With PET-MAD-S 1.6 (machine-learned potential), we obtain for RbSnGaF6 [#1] (remark: doubtful) a lowest zone-center optical phonon frequency (negative if imaginary) of 29.01 cm-1.
With DD-r2SCANH, we obtain for BaZnTe2O7 [Ama2] (at 2.5 GPa) a theoretical smallest direct gap of 4.572 eV.
With SevenNet-l3i5 (machine-learned potential), we obtain for MgCu2Ga [#123] (sheared by +1.2% between the [100] and [001] axes) (remark: doubtful: it relaxed to a cell whose proportions differ from the given one's by over 8%) a lowest zone-center optical phonon frequency (negative if imaginary) of 109.2 cm-1.
With GFN1-xTB (tight binding), we obtain for In7PAs6 [#160] (at 2 gigapascals) an atomic volume of 26.9 Å^3/atom.
Calculations on FeSnF6 [#148] with vdW-DF yield a theoretical VBM–CBM gap of 0.00 eV.
Calculations on Rb2PdF3Cl [Amm2] with DFT (PBEsol) yield an atomic volume of 22.2 Å^3/atom.
With HSE06+D3(BJ), we obtain for germanium phosphide [#160] (remark: doubtful: it includes the strain energy of another functional's geometry) a formation energy of 0.01 eV atom⁻¹. In the lab, GeP (C2/m) shows a formation enthalpy of -21 kJ/mol (298.15 K).
Calculations on ZrGa2Al3 [#115] with TM yield a formation energy of -0.27 eV atom⁻¹.
Calculations on CaPtP [P63/mmc] with PET-OMat-S (machine-learned potential) yield a lowest zone-center optical phonon frequency (negative if imaginary) of 53.86 cm-1.
Calculations on CuAlCOCl4 [P-1] (-1% uniaxial strain along [100]) with r2SCAN+D3(BJ) yield a lowest zone-center optical phonon frequency (negative if imaginary) of 35.57 cm-1.
With r2SCAN meta-GGA, we obtain for SrAlGaSe4 [Ama2] (on the lattice of BaAlGaSe4) (remark: without LO-TO splitting) a top zone-centre optical mode of 386 cm-1.
Calculations on PdAu2Zn2 [R-3m] (-1.5% biaxial strain in the (0001) plane) with r2SCAN meta-GGA yield a lowest zone-center optical phonon frequency (negative if imaginary) of 97.69 cm-1.
With r2SCAN meta-GGA, we obtain for SrCu3O4 [Cmmm] (-0.5% uniaxial strain along [010]) a maximum first-shell bond length around strontium of 2.638 angstrom and a mean lateral strain ε_lat of 0.142 %.
With DFT (PBEsol), we obtain for Mg4Cd2Te5Se [#1] a low-frequency dielectric constant of 8.9.
With BLYP+D3(BJ)-ATM, we obtain for BeZn3Te4 [#215] ((001) biaxial strain, ε = +1.5%) (remark: without LO-TO splitting) a top zone-centre optical mode of 421 cm-1.
With r2SCAN meta-GGA, we obtain for Mg2Mn5STe6 [#160] (remark: not the ground state) a calculated density of 4.273 g/cm³, a mean NN distance of 2.692 angstrom, a cell parameter a of 4.446 angstrom, a lattice parameter c of 76.34 angstrom and a mean distance between the manganese site and the 4 closest atoms of 2.727 angstrom.
Calculations on In2AlAs2Bi [#8] with PET-OMat-S (machine-learned potential) yield a lowest zone-center optical phonon frequency (negative if imaginary) of 36.76 cm-1, a mean κ_lat (T = 300 K) of 4.216 W/(m K) and an average lattice thermal conductivity of the isotopically pure crystal at 300 K of 4.218 W/(m K).
With HSE06 hybrid DFT, we obtain for pyrochlore Lu2Ti2O7 [Fd-3m] (at 4.5 GPa) a theoretical smallest direct gap of 4.371 eV.
With DFT-LDA, we obtain for SrMn2Sb2 [P-3m1] (remark: not the ground state; doubtful) a formation energy of -0.03 eV atom⁻¹.
With PBEsol+D3(BJ), we obtain for K2Mg3PbP4 [#21] (remark: doubtful: it includes the strain energy of another functional's geometry) a formation energy of -0.38 eV atom⁻¹.
With PET-OMat-S (machine-learned potential), we obtain for V2WRh [#123] (remark: without LO-TO splitting) a top zone-centre optical mode of 299 cm-1.
With r2SCAN+D3(BJ)-ATM, we obtain for Cu2HgSnSe3Te [#8] ((010) biaxial strain, ε = -1.5%) a DOS within ~0.2 eV of EF of 0.064 states/eV per atom, an energy difference ΔE with respect to the unstrained lattice of 3.533 meV/atom and an average in-plane normal stress (+ tensile, − compressive) of -1.461 GPa.
Calculations on Pb3SnO [#221] with rMS-RPBEl yield an atomic volume of 25.8 Å^3/atom.
With HISS, we obtain for rock-salt indium arsenide ((001) biaxial strain, ε = +1%) an atomic volume of 22.8 Å^3/atom. In the lab, unstrained InAs (F-43m) shows a volume of 27.79 Å³/atom (diffraction).
With HSE06 hybrid DFT, we obtain for chalcopyrite silver aluminum sulfide ((001) biaxial strain, ε = +2.4%) a theoretical VBM–CBM gap of 3.10 eV. Measurements on unstrained AgAlS2 (I-42d) find a band gap of 3.13 eV (single crystal, room-temperature gap).
Calculations on Al3PSb2 [I-4m2] (at 6 GPa) with LMBJ yield a theoretical smallest direct gap of 1.376 eV.
With PET-OMAD-S (machine-learned potential), we obtain for WPt [P4/nmm] a G_Hill of 78.35 GPa, a Young's modulus (Voigt–Reuss–Hill average) of 215.0 GPa, an elastic stiffness constant C11 of 462.9 GPa, an elastic stiffness constant C12 of 174.2 GPa, an elastic stiffness constant C13 of 206.0 GPa and an elastic stiffness constant C33 of 426.1 GPa.
Calculations on TiWSi2C4 [#156] with PBEsol+DMFT yield a largest long-lived d-shell local moment in the paramagnetic state of 0.081 μ_B, a max. instantaneous d moment of 1.478 μ_B and an effective mass enhancement of 1.038.
With r2SCAN meta-GGA, we obtain for MnFe2Co [I4/mmm] (remark: doubtful: it relaxed to a cell whose proportions differ from the given one's by over 8%) a lowest zone-center optical phonon frequency (negative if imaginary) of 174.5 cm-1.
With r2SCAN+SOC, we obtain for Al3SnCu2 [#42] a formation energy of -0.03 eV atom⁻¹.
Calculations on chalcopyrite BeSiAs2 [I-42d] with r2SCAN meta-GGA yield an atomic volume of 18.9 Å^3/atom.
With r2SCAN+SOC, we obtain for indium(I) selenide [#63] (cell parameters taken from In2Te) a theoretical VBM–CBM gap of 0.00 eV.